First-principles data

AlBaGeH (space group P3m1) | PBEsol (remark: without LO-TO splitting) | highest-frequency Γ mode without LO–TO splitting 1244 cm-1 [measured: highest zone-centre phonon = 1250 cm⁻¹ (powder, infrared and inelastic neutron scattering)]
Nb2CrMn (space group Fm-3m) | PBEsol (remark: without LO-TO splitting) | highest-frequency Γ mode without LO–TO splitting 269 cm-1
Mo2Fe3Al (space group P4/mmm) | PET-OMat-S (machine-learned potential) (remark: without LO-TO splitting) | highest-frequency Γ mode without LO–TO splitting 340 cm-1
BaLi2GeS4 (space group I-42m) | PBEsol (remark: without LO-TO splitting) | highest-frequency Γ mode without LO–TO splitting 380 cm-1
VScSb (space group I4/mmm) | PBEsol (remark: without LO-TO splitting) | highest-frequency Γ mode without LO–TO splitting 275 cm-1
MoWTi2C4 (space group C2/m) | PET-OMat-S (machine-learned potential) (remark: without LO-TO splitting) | highest-frequency Γ mode without LO–TO splitting 694 cm-1
RbAsCl4 (space group C2) | PBEsol (remark: without LO-TO splitting) | highest-frequency Γ mode without LO–TO splitting 361 cm-1
In2Au5 (space group Cccm) | PET-OMat-S (machine-learned potential) (remark: without LO-TO splitting) | highest-frequency Γ mode without LO–TO splitting 150 cm-1